How well do first-principles methods describe hcp Hf?

Density
- calculated, r2SCAN+rVV10: 13.42 g/cm³
- calculated, GGA-PBE: 13.2 g/cm³
- calculated, r2SCAN meta-GGA: 13.32 g/cm³
- calculated, GGA-PBEsol: 13.76 g/cm³
- calculated, DFT-LDA: 14.18 g/cm³
- calculated, HSE06 hybrid DFT: 13.03 g/cm³
- experiment: 13.29 g/cm³ (hcp, 298 K)
- experiment: 13.3 g/cm³ (hcp (A3 type), 293 K, X-ray density)
- experiment: 13.31 g/cm³ (hcp)

C11
- calculated, BLYP: 167 GPa
- calculated, HSE06 hybrid DFT: 204 GPa
- calculated, DFT-LDA: 193 GPa
- calculated, RPBE: 175 GPa
- calculated, rVV10: 186 GPa
- calculated, GGA-PBE: 181 GPa
- calculated, GGA-PBEsol: 189.4 GPa
- calculated, PBE0: 215 GPa
- calculated, r2SCAN+D3: 196 GPa
- calculated, optB86b-vdW: 189 GPa
- calculated, r2SCAN meta-GGA: 192 GPa
- calculated, B3LYP: 197 GPa
- calculated, r2SCAN0: 220 GPa
- calculated, PBE+D3: 190 GPa
- experiment: 181.1 GPa (single crystal, 300 K)

C66
- calculated, HSE06+D3: 73.6 GPa
- calculated, r2SCAN+D3: 61.3 GPa
- calculated, DFT-LDA: 57 GPa
- calculated, r2SCAN meta-GGA: 60 GPa
- calculated, GGA-PBEsol: 57.5 GPa
- calculated, SCAN: 56.1 GPa
- calculated, optB88-vdW: 55.1 GPa
- calculated, B3LYP: 66.3 GPa
- calculated, revPBE+D3: 60.4 GPa
- calculated, RPBE: 54.7 GPa
- calculated, HSE06 hybrid DFT: 68 GPa
- calculated, vdW-DF2: 51.4 GPa
- calculated, PBE+D3: 59 GPa
- calculated, PBE0: 75 GPa
- experiment: 52 GPa (single crystal, 298 K)
- experiment: 57.2 GPa (hcp, single crystal, 73 K, contains 4.1 mass% Zr)

Longitudinal speed of sound
- calculated, vdW-DF3-opt2: 3.71 km/s
- calculated, PBE+D3: 3.74 km/s
- calculated, r2SCAN meta-GGA: 3.82 km/s
- calculated, vdW-DF-cx: 3.73 km/s
- calculated, optB88-vdW: 3.7 km/s
- calculated, revPBE: 3.71 km/s
- calculated, DFT-LDA: 3.67 km/s
- calculated, GGA-PBE: 3.723 km/s
- calculated, LAK: 4 km/s
- calculated, BLYP: 3.62 km/s
- calculated, BEEF-vdW: 3.79 km/s
- calculated, GGA-PBEsol: 3.716 km/s
- calculated, rev-vdW-DF2: 3.71 km/s
- calculated, r2SCAN+D3: 3.82 km/s
- experiment: 3671 m/s, or 3.671 km/s (hcp, 293 K)
- experiment: 3.67 km/s (298 K)
- experiment: 3.86 km/s (ultrasonic)
- experiment: 3840 m/s, or 3.84 km/s (polycrystal)

Debye temperature
- calculated, rev-vdW-DF2: 239 K
- calculated, MACE-MPA-0 (machine-learned potential): 230.9 K
- calculated, MS2: 250 K
- calculated, revPBE+D3: 250 K
- calculated, GGA-PBEsol: 241.2 K
- calculated, GGA-PBE: 241.6 K
- calculated, BEEF-vdW: 246 K
- calculated, HSE06 hybrid DFT: 274 K
- calculated, PBE0: 286 K
- calculated, optB86b-vdW: 241 K
- calculated, vdW-DF2: 234 K
- calculated, revTPSS: 248 K
- calculated, DFT-LDA: 234 K
- calculated, revPBE: 242 K
- experiment: 256 K (hcp (α), 0 K)
- experiment: 254 K
- experiment: 252 K (hex)

Lattice constant a
- calculated, BEEF-vdW: 3.202 Å
- calculated, PBE0: 3.22 Å
- calculated, MS2: 3.159 Å
- calculated, GGA-PBE: 3.202 Å
- calculated, OFR2: 3.172 Å
- calculated, optB86b-vdW: 3.171 Å
- calculated, SCAN: 3.158 Å
- calculated, optB88-vdW: 3.181 Å
- calculated, HSE06 hybrid DFT: 3.22 Å
- calculated, revPBE: 3.225 Å
- calculated, GGA-PBEsol: 3.157 Å
- calculated, BLYP: 3.233 Å
- calculated, DFT-LDA: 3.119 Å
- calculated, r2SCAN meta-GGA: 3.195 Å
- experiment: 3.195 Å (α, hP2, 298 K)
- experiment: 3.2 Å (hcp, 298 K)